Computed values

| Crystal | Space group | Theory | Remark | Enthalpy of formation [eV/atom] | lab value |
|---|---|---|---|---|---|
| NbWS₄ | Cm | PBE+D3(BJ) | - | -1.06 | - |
| NbMo₃ | P2/m | MACE-MPA-0 (machine-learned potential) | - | -0.07 | - |
| AlBNAs | P6̄m2 | PBE+D3 | - | -0.20 | - |
| Eu₃MnCoC₆ | P6₃/m | PBE+U | - | 0.07 | - |
| Sn₃STe₂ | P3̄m1 | WC | - | -0.38 | - |
| ScAlO3 | C2/c | MACE-MPA-0 (machine-learned potential) | - | -3.32 | - |
| CuPt-ordered InGaSb2 | R3m | DFT-PBE | - | -0.12 | - |
| BaGeO₃ | P6₃/mmc | DFT-PBEsol | - | -2.26 | - |
| Pb₃SnTi₂O₉ | Cm | DFT-PBE | doubtful: it includes the strain energy of another functional's geometry | -1.93 | - |
| spinel ZnCr2S4 | Fd-3m | DFT-PBEsol | - | -0.78 | - |
| MoPt2-type VPt₂ | Immm | DFT-PBEsol | - | -0.57 | formation enthalpy = -111.6 kJ/mol (direct synthesis calorimetry at 1473 K) |
| Mg3ZnSe4 | Pm-3m | PET-OMat-S (machine-learned potential) | - | -1.02 | - |
| TaSi4C5 | R3m | PET-OMat-S (machine-learned potential) | - | -0.11 | - |
| Au₄N₃Br₃ | C2 | optB88-vdW | doubtful: it includes the strain energy of another functional's geometry | 0.74 | - |
| Sn₅GeSi₂ | Cm | DFT-r2SCAN | - | 0.11 | - |
| PtAg3Sn4 | P2/m | vdW-DF2 | - | -0.01 | - |
| CsCl-type ZrRu | - | SevenNet-0 (machine-learned potential) | - | -0.62 | formation enthalpy = -137 kJ/mol (calorimetry) |
| Ge5Si3 | P3m1 | rSCAN | doubtful: it includes the strain energy of another functional's geometry | 0.03 | - |
| AgGaS₂ | P3m1 | PBE+D3(BJ) | - | -0.17 | AgGaS2 (I-42d): formation enthalpy = -302.8 kJ/mol (298 K, EMF) |
| SnPd₂Te₄Se₂ | P3m1 | PBE+D3(BJ) | - | -0.25 | - |
| Tl₂ClI | Amm2 | DFT (LDA) | - | -1.10 | - |
| GeBiSbTe₄ | R3m | rev-vdW-DF2 | - | -0.15 | - |
| Ba₂ZrSnO₆ | Fm3̄m | MACE-MPA-0+D3(BJ) (machine-learned potential) | - | -2.99 | - |
| TaSi3C2Ge2 | P3m1 | PET-MAD-S 1.6 (machine-learned potential) | - | 0.17 | - |